- Rb3Cu2HgCl9 in P-3m1: r2SCAN+U+rVV10 maximum spin moment within an atomic sphere 0.38 μB
- LaSc4Ag5 in P4/mmm: r2SCAN real part of the relative permittivity at 633 nm -2.5, ε2 at 633 nm 7.6
- C13H11CuN3O6 in P-1: r2SCAN+rVV10 avg. Bader charge (Cu) 1.17 e, avg. Bader charge (C) 0.48 e, avg. Bader charge (O) -1.16 e, avg. Bader charge (N) -1.10 e, avg. Bader charge (H) 0.26 e
- ScAlF6 in Fm-3m: r2SCAN bulk modulus B0 115 GPa
- GdAuSnTe3 in Cmcm: r2SCAN+rVV10 absolute local spin moment on Gd including SOC 7.01 μB
- Ca2Ni3RhP4 in P-4m2: r2SCAN electric field gradient (EFG) Vzz at calcium nuclei -0.25 ×10²¹ V/m², electric field gradient asymmetry η at the calcium nucleus 0.43, abs(CQ) for Ca 0.245 MHz, Ca NQR frequency ν_NQR (highest line) 0.052 MHz, electric field gradient (EFG) Vzz at rhodium nuclei -3.74 ×10²¹ V/m², electric field gradient asymmetry η at the rhodium nucleus 0.00
- Mn3Fe in Amm2: r2SCAN magnetic moment per atom 0.00 μB per atom
- MnTiCl6 in P-31m: r2SCAN+U+rVV10 shifted to the HSE06 gap computed onset energy in excess of the band gap Eg 0.05 eV, optical absorption edge at 10 μm⁻¹ (direct transitions only) 2.82 eV, α_dir(589 nm) 0.00 per μm, ideal solar cell efficiency for a 0.5 μm thick absorber with direct absorption only 9.3 %
- Y4GaSe3 in Pm-3m: r2SCAN free-carrier plasma frequency 3.29 eV, rms Fermi velocity ⟨v_F²⟩^(1/2) 5.77 ×10⁵ m/s, product of resistivity and mean free path 29.9 ×10⁻¹⁶ Ω m²
- Zr2Cu2Zn in P4/mbm: r2SCAN smallest copper–copper separation d_min 2.47 Å, nearest-neighbour Zr–Cu distance 2.65 Å, nearest-neighbour Cu–Zn distance 2.72 Å
- ZrN in P6_3/mmc: r2SCAN free-carrier plasma frequency 5.21 eV, rms Fermi velocity ⟨v_F²⟩^(1/2) 7.08 ×10⁵ m/s, product of resistivity and mean free path 13.1 ×10⁻¹⁶ Ω m², smallest intraband plasma frequency 3.48 eV, Drude plasma energy (maximum over directions) 7.57 eV, electrical resistivity times electron mean free path (ρ·λ) for transport along the best axis 6.17 ×10⁻¹⁶ Ω m²; vs experiment: ZrN (Fm-3m): plasma energy = 7.35 eV (film, 295 K, Drude-Lorentz fit to published optical spectra)
- BiFeO4 in Cmmm: r2SCAN+U absolute local spin moment on Fe including SOC 4.00 μB
- Sr3Ga3Ge2SbO14 in P321: r2SCAN gallium 4s occupation number per atom 0.5, VBM-referenced center of mass of the occupied Ga 4s partial DOS -5.31 eV, gallium 4p occupation number per atom 0.8, VBM-referenced center of mass of the occupied Ga 4p partial DOS -3.04 eV, germanium 4s occupation number per atom 0.6, VBM-referenced center of mass of the occupied Ge 4s partial DOS -6.48 eV
- YSnTe in P4/nmm: r2SCAN+rVV10 tellurium 5p occupation number per atom 4.5, occupied Te 5p band centre relative to EF -2.66 eV
- CaPd7Sb2 in I4/mmm: r2SCAN maximum ρλ over the transport axes 19.4 ×10⁻¹⁶ Ω m²
- ScNi3C in Pm-3m: r2SCAN Fermi-level density of states 0.64 per eV per atom
- Sr2GaSnN in P2_1/m: r2SCAN+rVV10 real part of the relative permittivity at 633 nm 8.6, ε2 at 633 nm 8.9
- Ti2V2Mo3 in C2/m: r2SCAN Ti 3d partial density of states at the Fermi level per eV per Ti atom 0.86, V 3d partial density of states at the Fermi level per eV per V atom 1.03, Mo 4d partial density of states at the Fermi level per eV per Mo atom 0.56
- LiCeOTe in P4/nmm: r2SCAN shifted to the HSE06 gap long-wavelength refractive index 2.20, electronic dielectric constant 4.83, refractive index at 589 nm 2.27, birefringence Δn at long wavelengths 0.067, Δn(589 nm) 0.077, νd 23
- La9In4C in I4/m: r2SCAN lanthanum 5d occupation number per atom 2.0, occupied La 5d band centre relative to EF -1.42 eV, lanthanum 4f occupation number per atom 0.1, occupied La 4f band centre relative to EF -1.00 eV, indium 5s occupation number per atom 1.2, occupied In 5s band centre relative to EF -5.24 eV
- La3Ag4P4O2 in I4/mmm: r2SCAN (remark: metallic, and in good metals electrons carry most of the heat) B/G ratio 2.15, vl 4.47 km/s, shear wave velocity 2.40 km/s, mean sound speed 2.68 km/s, Debye characteristic temperature 298 K, minimum lattice thermal conductivity κ_min 0.72 W/mK
- Ba2W2N5 in C2/m: r2SCAN electric field gradient (EFG) Vzz at barium nuclei -11.1 ×10²¹ V/m², electric field gradient asymmetry η at the barium nucleus 0.72, abs(CQ) for Ba 63.3 MHz, Ba NQR frequency ν_NQR (highest line) 34.3 MHz, electric field gradient (EFG) Vzz at tungsten nuclei 30.3 ×10²¹ V/m², electric field gradient asymmetry η at the tungsten nucleus 0.24
- CaPtGa2Al in Imm2: r2SCAN computed fundamental gap including spin–orbit effects 0.00 eV
- BaCu2BS4 in I-42m: r2SCAN modulus of elasticity in shear 29.5 GPa, Young's modulus 78.3 GPa, ν 0.32, ρ 4.47 g cm⁻³, K 71.8 GPa, universal anisotropy 0.75
- ZnTeI in C2/m: r2SCAN+rVV10 electron band mass 0.40 m_e
- Mg2Ir5GaSi2 in P4/mbm: r2SCAN Ir 5d partial density of states at the Fermi level per eV per Ir atom 0.37, Ga 4s partial density of states at the Fermi level per eV per Ga atom 0.032, Ga 4p partial density of states at the Fermi level per eV per Ga atom 0.24, Si 3p partial density of states at the Fermi level per eV per Si atom 0.13
- Pb2OClF in Cmme: r2SCAN computed smallest direct band-gap energy Eg,dir 3.12 eV, computed fundamental gap including spin–orbit effects 2.84 eV
- FrPtAtO6 in P312: r2SCAN + SOC valence-band spin-splitting energy 130 meV, conduction band spin-splitting energy 260 meV
- CsCo2As2 in I4/mmm: r2SCAN reflection dip wavelength λ_dip 510 nm, dip reflectivity R_dip 34 %
- La5NiTe2 in Pbam: r2SCAN+rVV10 lanthanum 5d occupation number per atom 2.3, occupied La 5d band centre relative to EF -1.76 eV, lanthanum 4f occupation number per atom 0.2, occupied La 4f band centre relative to EF -1.53 eV, nickel 3d occupation number per atom 8.7, occupied Ni 3d band centre relative to EF -2.32 eV
- Ra3Am2MoO9 in P-3m1: r2SCAN nearest-neighbour Mo–O distance 1.96 Å, nearest-neighbour Am–O distance 2.21 Å, nearest-neighbour Ra–O distance 3.07 Å
- InAsO4 in Pnma: r2SCAN rate of change of the band gap with pressure 51.7 meV/GPa, computed volume deformation potential of the band gap aV -4.19 eV, K 81.1 GPa